Calculated properties

Hf2Ga2N (P63/mmc)
functional: r2SCAN
enthalpy of formation: -0.92 eV/atom

Cu2Ga2GeSiS8 (C2)
functional: HSE06
volume per atom: 20.1 Å³ per atom

tetragonal Ag8PbMg16CdGa6S32 (P-42m)
functional: HSE06
calculated electronic band gap: 1.75 eV

Ti4Al2Bi (I4/mmm)
functional: r2SCAN
bulk modulus K: 102 GPa

monoclinic VO2 (P21/c)
functional: HSE06
volume per atom: 11.0 Å³ per atom
observed: volume = 9.79 Å³/atom (diffraction)

Zr6Pd16Si7 (R3m)
functional: r2SCAN
enthalpy of formation: -0.71 eV/atom

(10-17) rhombohedral Ni3Ga3Ge2 surface (R-3m), without spin polarization
functional: r2SCAN
specific surface energy: 1.23 J m-2

monoclinic Ti16O31 (C2/m)
functional: r2SCAN
enthalpy of formation: -3.28 eV/atom